## B2 AgZn
PBE+D3(BJ) results
mean atomic volume: 15.3 Å3/atom
lab value: volume 15.72 Å³/atom (diffraction)